DFT results

AM05 gives Li<sub>2</sub>RhPtGa<sub>4</sub> (10-10) (R-3m) (film 3.8 angstroms in thickness) an electronic density of states near the Fermi level (within about 0.2 eV) of 0.552 states/eV per atom.
PBE0@PBE predicts that a freestanding sheet of WSTe (R3m) (2 monolayers) has a theoretical band gap of 1.28 eV.
r²SCAN gives Ag<sub>2</sub>GeS<sub>3</sub> (Cmc2<sub>1</sub>) a volume of 22.4 A^3/atom. In the lab, it shows a volume of 22.06 Å³/atom (diffraction).
PBE+D3(BJ) predicts that a freestanding sheet of 2H-TaS<sub>2</sub> (P6<sub>3</sub>/mmc) (5 monolayers) has a workfunction of 5.96 eV. In experiments on TaS2 (P63/mmc), the work function is 5.6 eV.
r2SCAN+D4 predicts that a sheet of Cu2SO4 (Fddd) (2 layers) has a hole effective mass (harmonic mean over directions) of 2.191 m0.
MACE-MPA-0 (machine-learned potential) gives ZnCd<sub>5</sub>S<sub>2</sub>Se<sub>4</sub> (R3) a volume of 27.7 A^3/atom.
GGA-PBEsol gives Ga<sub>6</sub>Al<sub>2</sub>PAs<sub>7</sub> (P3m1) a lattice constant a of 3.975 Å and a cell length c of 26.19 Å.
GGA-PBE gives Al<sub>6</sub>C<sub>3</sub>SeS<sub>2</sub> (P31m) a theoretical band gap of 1.65 eV.